Computed values

orthorhombic perovskite BaZrS3 by r²SCAN+D3 (remark: of the electrons alone, at long wavelengths) -> refractive index 2.88, birefringence 0.0234
cubic NaClO3 by GGA-PBE (remark: of the electrons alone, at long wavelengths) -> refractive index 1.53, birefringence 0.000 [measured: refractive index = 1.5151 (G0_3, at 589 nm)]
wurtzite GaN by HSE (remark: of the electrons alone, at long wavelengths) -> refractive index 2.26, birefringence 0.0305 [measured: refractive index = 2.6 (at 400 nm)]
B1 LiF by revPBE (remark: of the electrons alone, at long wavelengths) -> refractive index 1.42, birefringence 0.000 [measured: refractive index = 1.39 (at 580 nm)]
zinc-blende CdTe (F-43m), on the r2SCAN+rVV10 structure by HSE (remark: on the structure from r²SCAN+rVV10, of the electrons alone, at long wavelengths) -> refractive index 2.65, birefringence 0.000 [measured: refractive index = 2.69 (single crystal, typical value)]
cubic BaZrO3 (Pm-3m) by revPBE (remark: of the electrons alone, at long wavelengths) -> refractive index 2.20, birefringence 0.000
scheelite SrWO4 (I4_1/a) by r²SCAN0 (remark: of the electrons alone, at long wavelengths) -> refractive index 1.77, birefringence 0.00499 [measured: refractive index = 1.8897 (scheelite, single crystal, at 632.8 nm, in the basal plane, minimum deviation prism)]
rock-salt BaS (Fm-3m), on the r2SCAN+rVV10 structure by r²SCAN+rVV10 with independent particles and G0W0's gap, at long wavelengths -> refractive index 2.02, birefringence 0.000 [measured: refractive index = 2.155 (at 589 nm, 298 K)]
trirutile NiTa2O6, on the r2SCAN structure by HSE (remark: on the structure from r²SCAN, of the electrons alone, at long wavelengths) -> refractive index 2.20, birefringence 0.101
KI (Fm-3m) by revPBE (remark: of the electrons alone, at long wavelengths) -> refractive index 1.62, birefringence 0.000 [measured: refractive index = 1.68 (rocksalt, single crystal)]
santarosaite (CuB2O4) by HSEsol (remark: of the electrons alone, at long wavelengths) -> refractive index 1.78, birefringence 0.0226 [measured: refractive index = 1.75 (at 589 nm), size of the birefringence = 0.0031 (at 800 nm, 293 K, static birefringence at the 1.55 eV probe energy)]
wurtzite BeO by B3LYP (remark: of the electrons alone, at long wavelengths) -> refractive index 1.70, birefringence 0.0163 [measured: refractive index = 1.73 (wurtzite, at 589 nm, 293 K), size of the birefringence = 0.014 (single crystal)]
eulytite (Bi4Si3O12) by PBE0 (remark: of the electrons alone, at long wavelengths) -> refractive index 1.92, birefringence 0.000 [measured: refractive index = 2.05 (eulytine, at 589 nm)]
calciotantite (CaTa4O11) by HSE06+D3 (remark: of the electrons alone, at long wavelengths) -> refractive index 2.09, birefringence 0.0586
Ba2ZnSi2O7 (C2/c) by RPBE (remark: of the electrons alone, at long wavelengths) -> refractive index 1.76, birefringence 0.0268
wurtzite CdS, on the r2SCAN+rVV10 structure by r²SCAN+rVV10 with independent particles and G0W0's gap, at long wavelengths -> refractive index 2.25, birefringence 0.00649 [measured: refractive index = 2.506 (greenockite, at 589 nm, anisotropic crystal), size of the birefringence = 0.023 (hexagonal, at 589 nm)]
InBr (Cmcm) by GGA-PBEsol (remark: of the electrons alone, at long wavelengths) -> refractive index 2.98, birefringence 0.437
trigonal Se by r²SCANh (remark: of the electrons alone, at long wavelengths) -> refractive index 2.61, birefringence 0.751 [measured: refractive index = 2.737 (trigonal, single crystal, at 1150 nm, in the basal plane, 296 K), size of the birefringence = 1.04 (trigonal)]
zabuyelite (Li2CO3) (C2/c) by r²SCAN (remark: of the electrons alone, at long wavelengths) -> refractive index 1.53, birefringence 0.142 [measured: refractive index = 1.43 (monoclinic, at 589 nm, lower of two listed values)]
pyrite FeS2 (Pa-3), on the r2SCAN structure by r²SCAN with independent particles and HSE06's gap, at 589 nm -> refractive index 3.78, birefringence 0.000 [measured: refractive index = 2.5 (pyrite type, at 496 nm)]
TlCl (Pm-3m), on the r2SCAN+D4 structure by r²SCAN (remark: of the electrons alone, at long wavelengths) -> refractive index 2.23, birefringence 0.000 [measured: refractive index = 2.247 (cubic, at 589 nm)]
K2CrO4 (Pnma), on the r2SCAN+D4 structure by r²SCAN (remark: of the electrons alone, at long wavelengths) -> refractive index 1.65, birefringence 0.0180 [measured: refractive index = 1.7261 (tarapacaite, at 589 nm)]
corundum-type Co4Nb2O9 by PBE+U (remark: of the electrons alone, at long wavelengths) -> refractive index 2.40, birefringence 0.107
zinc-blende AlAs (F-43m), on the r2SCAN structure by r²SCAN with independent particles and HSE06's gap, at 589 nm -> refractive index 3.09, birefringence 0.000 [measured: refractive index = 3.178 (zincblende, 300 K)]
FeBr2 (P-3m1), on the r2SCAN+U+rVV10 structure by r²SCAN+U+rVV10 with independent particles and HSE06's gap, at long wavelengths -> refractive index 2.03, birefringence 0.0942
PbO (P4/nmm) by DFT-LDA (remark: of the electrons alone, at long wavelengths) -> refractive index 2.61, birefringence 0.124 [measured: refractive index = 2.61 (litharge), size of the birefringence = 0.13 (litharge, at 671 nm, ordinary minus extraordinary index, Li light)]
orthorhombic HoFeO3 by GGA-PBE (remark: of the electrons alone, at long wavelengths) -> refractive index 3.43, birefringence 0.224 [measured: size of the birefringence = 0.042 (orthorhombic perovskite, at 633 nm)]
cubic perovskite KCoF3, on the r2SCAN+U structure by r²SCAN+U with independent particles and r²SCAN+U's gap, at 589 nm -> refractive index 1.55, birefringence 0.00203 [measured: refractive index = 1.475 (at 589 nm)]
LiNb3O8 (P21/c) by DFT-LDA (remark: of the electrons alone, at long wavelengths) -> refractive index 2.40, birefringence 0.0981
scheelite-type LiGdF4 by B3LYP (remark: of the electrons alone, at long wavelengths) -> refractive index 1.49, birefringence 0.0335
hexagonal perovskite Ba5Nb4O15 by HSE06+D3 (remark: of the electrons alone, at long wavelengths) -> refractive index 2.10, birefringence 0.117
baghdadite (Ca3ZrSi2O9) by r²SCAN+D3 (remark: of the electrons alone, at long wavelengths) -> refractive index 1.77, birefringence 0.0264 [measured: refractive index = 1.652 (baghdadite, at 589 nm, least principal value)]